When neutral antisite Cu on the Pt sublattice (CuPt) in L12 PtCu3 (32-atom cell) is calculated with PBEsol, the average nearest-neighbor outward relaxation at the defect site is -0.031 angstrom and the largest displacement of a host atom is 0.031 angstrom.
We ran HSE03 on the tetragonal As3 Ga1 In2(100) surface [I-4m2] (6.3 Å film) and found that its ionization potential is 5.1 eV.
When Cd3HgTe4 [P-43m] is calculated with PBE+D3, the shear modulus (VRH average) is 12.27 GPa, the modulus of elasticity (Hill average) is 33.36 GPa, the ΔH_mix relative to CdTe (F-43m) and HgTe (F-43m) is 3.546 meV per atom, the νH is 0.359, the polycrystalline longitudinal sound velocity is 3.010 km s⁻¹ and the polycrystalline transverse sound velocity is 1.411 km s⁻¹.
When hexagonal Fe4 Hf1 Zr1 [P-6m2] is calculated with PET-OMat-S (machine-learned potential), the elastic constant C44 is 55.33 GPa.
When a neutral Pt-on-Se antisite (site 8 of 8) in Pt5S2Se8 [P1] (30-atom cell) is calculated with rVV10, the average nearest-neighbor outward relaxation at the defect site is -0.044 angstrom and the largest displacement of a host atom is 0.200 angstrom.
We ran PBE on orthorhombic N6 Ti2 V1 W3 [Imm2] and found that its ΔH_mix relative to VWN2 (Imm2) and TiWN2 (Imm2) is -5.138 meV per atom.
We ran PBEsol on a neutral Al vacancy (VAl) (site 1 of 2) in tetragonal Al3 B1 N4 [P-42m] (under +2.4% of biaxial strain in the (001) plane, 32-atom cell, from the pure elements) and found that its formation enthalpy is 8.1 eV.
When CsCl-type ruthenium aluminide is calculated with PW91 (remark: doubtful: it includes the strain energy of another functional's geometry), the formation energy per atom is -0.6 eV/atom. Measurements on it find a formation enthalpy of -124 kJ/mol (give or take 0.017, by direct synthesis calorimetry).
When the trigonal Cd2 Mg1 Te3(11-20) surface [P3m1] (4.7 Å film) is calculated with HSE06@PBE, the ionization potential is 6.0 eV.
We ran PW91 on orthorhombic Ge1 S3 Sc2 Te1 [Imm2] (remark: doubtful: it includes the strain energy of another functional's geometry) and found that its ΔH_mix relative to GeSc2Te4 (I-4m2) and GeSc2S4 (I-4m2) is 94.09 meV per atom.
We ran PBE on LiCrRu2 [Fm-3m] and found that its lattice parameter a is 5.826 angstrom.
When PdNiGaAl [P4mm] is calculated with PBEsol, the bulk modulus B is 172 GPa.
When Sc4InN5 [I4/mmm] is calculated with PET-OMat-S (machine-learned potential), the formation energy per atom is -1.5 eV/atom.
We ran HSE06@PBE on a neutral O vacancy (VO) (next to 2 Nb, 4 O and 2 Y) in monoclinic yttrium niobate [P21] (24-atom cell) and found that its calculated widest DOS gap near the Fermi level EF is 3.504 eV and its calculated HOMO-LUMO gap is 1.059 eV. In experiments on undoped YNbO4 (C2/c), the band gap is 4.1 eV.
We ran rev-vdW-DF2 on monoclinic Mo2 Pt2 S1 Se4 Te3 [Pm] and found that its ρ is 8.022 g/cc, its nearest-neighbor distance averaged over all atoms is 2.551 angstrom, its lattice parameter a is 6.060 angstrom, its b is 3.533 angstrom, its cell parameter along the c axis is 12.76 angstrom and its β (conventional cell) is 95.69 deg.
When P substituting for Te (next to 1 Cd and 3 Zn) in CdZn5S3Te3 [P3m1] (1 in 9) is calculated with LDA (remark: doubtful), the total spin magnetic moment of the cell is 0.175 Bohr magnetons and the largest on-site spin moment is 0.024 Bohr magnetons.
When the (010) surface of PdNiGe2 [P21/m] (5.2 Å film) is calculated with PBEsol, the workfunction is 4.5 eV.
We ran PBEsol on the orthorhombic Mo3 Nb1 W2(010) surface [Amm2] (4.5 Å film) and found that its DOS within ~0.2 eV of EF is 1.120 states/eV per atom.
When a sheet of WSSe [P-3m1] (2 layers) is calculated with LDA, the calculated VBM–CBM gap is 1.3 eV. Experimentally, WSSe (P3m1) has an optical gap of 1.89 eV (film, 1 layer, 4 K, reflectance contrast and photoluminescence).
We ran PBE on the (001) surface of Hf3C2N [I4/mmm] (20.6 Å film) and found that its calculated VBM–CBM gap is 0.0 eV.
When a neutral Si vacancy (VSi) (site 1 of 8) in monoclinic Ge1 Si8 Sn3 [Cm] (36-atom cell, from the pure elements) is calculated with PBE (remark: doubtful: it includes the strain energy of another functional's geometry), the formation enthalpy is 1.1 eV.
We ran PBE on the monoclinic Bi4 Cl1 O4 P1(010) surface [C2/m] (7.8 Å film) and found that its electron affinity (EA) is 3.4 eV.
When a free-standing 2D crystal of CdI2-type H2ZnO2 (2 layers) is calculated with HSE06@PBE, the electron affinity (EA) is 1.2 eV.
When neutral antisite Ca on the Na sublattice (CaNa) in cubic Ca1 Na3 Se4 Y1 [P-43m] (36-atom cell, from the pure elements) is calculated with r2SCAN, the formation enthalpy is 0.3 eV.
We ran PBE+D3(BJ) on Si substituting for Al (site 1 of 3) in GaAl3O6 [R3] (1 in 12) (remark: doubtful: it includes the strain energy of another functional's geometry) and found that its substitutional energy is 4.1 eV.
We ran LDA on the monoclinic Ge2 Si2 Ti1 Zr1(100) surface [C2] (8.7 Å film) and found that its workfunction is 4.3 eV.
We ran r2SCAN on a free-standing 2D crystal of Hf4 S7 Te1 and found that its ionization potential is 6.1 eV.
When Zn at the Al position (ZnAl) in rhombohedral yttrium orthoaluminate [R-3c] (1 in 8) is calculated with MACE-MPA-0 (machine-learned potential), the substitutional energy is 5.7 eV.
We ran PBEsol on orthorhombic C1 Nb1 S1 Ta1 [Imm2] and found that its cell volume per atom is 13 Å³/atom.
We ran PBE on the rhombohedral Al3 As5 Ga2(11-20) surface [R3m] (4.1 Å film) and found that its calculated direct band gap is 1.913 eV.
When a neutral Y vacancy (VY) in rhombohedral N5 Sc3 Y2 [R-3m] (30-atom cell, from the pure elements) is calculated with PW91 (remark: doubtful: it includes the strain energy of another functional's geometry), the formation enthalpy is 8.2 eV.
We ran PBE on the rhombohedral Li5 Sn2(0001) surface [R-3m] (19.8 Å film) and found that its workfunction is 3.5 eV.